Formula	Space group	System	Theory	Remark	Highest-frequency Γ mode without LO–TO splitting [cm^-1]	observed
InNbO4	F-43m	on the lattice of YNbO4	r2SCAN meta-GGA	without LO-TO splitting	875	unstrained InNbO4 (P2/c): highest zone-centre phonon = 817 cm⁻¹ (powder, Raman spectroscopy)